Calculated properties

| Compound | Symmetry | System | Method | Remark | Result | experiment |
|---|---|---|---|---|---|---|
| Mg2CdZnSeS3 | Cm | - | PBEsol | - | mean electron mass 0.19 m_e | - |
| monoclinic NbSe2I2 | #12 | - | rev-vdW-DF2 | - | volume 30.8 Å³/atom | - |
| cubic SnPdTi6 | #200 | - | PBEsol | - | energy of formation -0.36 eV/atom | - |
| hexagonal InSc4N2S | #187 | - | PET-MAD-S 1.6 (machine-learned potential) | - | bulk modulus 106 GPa | - |
| tetragonal PtNiMo2Ti8 | #139 | -0.75% biaxial strain in the (100) plane | EAM (force field) | - | lowest optical phonon at the zone centre (negative if imaginary) 57.33 cm⁻¹ | - |
| orthorhombic ZnHg3CdSe5 | #44 | at 2 GPa | SOGGA11 | - | volume 29.2 Å³/atom | - |
| tetragonal BeRb2O2 | #139 | - | r2SCAN | - | mean electron mass 0.45 m_e | - |
| hexagonal GdCsO2 | #194 | - | WC | - | net moment 1.75 μB/atom | - |
| cubic NiWTi2 | #225 | +0.5% uniaxial strain along [001] | HSEsol+SOC | - | volume 14.1 Å³/atom | - |
| Ga4AlN4As | I-4m2 | at 10 GPa | PBEsol | - | lowest optical phonon at the zone centre (negative if imaginary) 61.10 cm⁻¹ | - |
| monoclinic Cd4SSeTe2 | #8 | - | HSEsol | without LO-TO splitting | top optical phonon 269 cm-1 | - |
| rock-salt KF | - | -0.8% biaxial strain in the (111) plane | r2SCAN | - | lowest optical phonon at the zone centre (negative if imaginary) 200.7 cm⁻¹ | - |
| ZrSiO4 | I41/amd | - | HSE06 | - | calculated band gap 6.47 eV | band gap = 6.5 eV (body-centred tetragonal, approximate experimental value) |
| TiAs2O6Cl2 | P-3 | - | GW (G₀W₀@PBEsol) | - | calculated smallest direct gap 5.321 eV | - |
| rhombohedral Rh3La2Ge | #166 | -3% biaxial strain in the (0001) plane | PET-OMat-S (machine-learned potential) | - | volume 18.6 Å³/atom | - |
| monoclinic Ag2BaSiS2Te2 | #5 | - | r2SCAN-L | - | mean electron mass 0.54 m_e | - |
| hexagonal Ta2Pb4O9 | #176 | - | HSE06 | without LO-TO splitting | top optical phonon 802 cm-1 | - |
| BaSrBiF | P4/nmm | - | PET-MAD-S 1.6 (machine-learned potential) | - | lowest optical phonon at the zone centre (negative if imaginary) 35.06 cm⁻¹ | - |
| tetragonal HgNaSbS4 | #82 | - | LDA | - | hole mass (harmonic mean over directions) 1.450 m_e | - |
| MgHg2O3 | P-3m1 | - | PBEsol | - | volume 12.6 Å³/atom | - |
| tetragonal TiS | #109 | - | HSE06 | - | volume 14.5 Å³/atom | TiS (R-3m): volume = 14.86 Å³/atom (diffraction) |
| TaRuFe4 | F-43m | - | r2SCAN | - | density of states within about 0.2 eV of the Fermi level 0.802 states/eV per atom; spin polarisation near the Fermi level -37.82 %; largest spin moment on one atom 2.699 μB | - |
| tetragonal BeSe | #136 | - | B1WC | - | volume 17.6 Å³/atom | - |
| trigonal Zr3HfGe2N2 | #156 | on the lattice of HfZr3Sn2N2 | HISS | - | density of states within about 0.2 eV of the Fermi level 0.336 states/eV per atom | - |
| W | - | +2.25% uniaxial strain along [110] | MS2 | - | density of states within about 0.2 eV of the Fermi level 0.454 states/eV per atom; mean Fermi velocity 8.105 10⁵ m/s; Drude plasma energy (mean over directions) 7.507 eV; resistivity times mean free path, ρλ (mean over directions) 8.465 10⁻¹⁶ Ω m² | W (Im-3m): product of resistivity and mean free path = 10.1 10⁻¹⁶ Ω m² (film, by Fuchs' model, Fuchs-Sondheimer fit of resistivity against thickness); unstrained W (Im-3m): plasma energy = 6.4 eV |
| hexagonal IrScSi | #189 | - | SCAN | doubtful: it includes the strain energy of another functional's geometry | energy of formation -1.22 eV/atom | - |
| 2H-Si | - | +0.75% biaxial strain in the (0001) plane | CAM-B3LYP | - | volume 20.3 Å³/atom | unstrained Si (Fd-3m): volume = 20.02 Å³/atom (298 K, diffraction) |
| trigonal Au9Nb2Ti | #164 | - | r2SCAN | without LO-TO splitting | top optical phonon 165 cm-1 | - |
| rhombohedral Al2CaAs2 | #166 | - | LDA | doubtful: the gap is so narrow that the bands may be crossed or inverted | calculated band gap 0.02 eV | - |
| tetragonal Zn2Mg3Se5 | #119 | - | PBEsol | - | static permittivity 8.4 | - |
| orthorhombic ZnNiLa2 | #38 | +1.5% biaxial strain in the (001) plane | r2SCAN | - | lowest optical phonon at the zone centre (negative if imaginary) 43.54 cm⁻¹ | - |
| LiBa2CuP2 | P-6m2 | - | r2SCAN | - | mean lattice thermal conductivity at 300 K 1.761 W/(m K); lattice thermal conductivity across the c axis at 300 K 1.618 W/(m K); lattice thermal conductivity along the c axis at 300 K 2.047 W/(m K); mean lattice thermal conductivity at 300 K with a single isotope of each element 1.786 W/(m K) | - |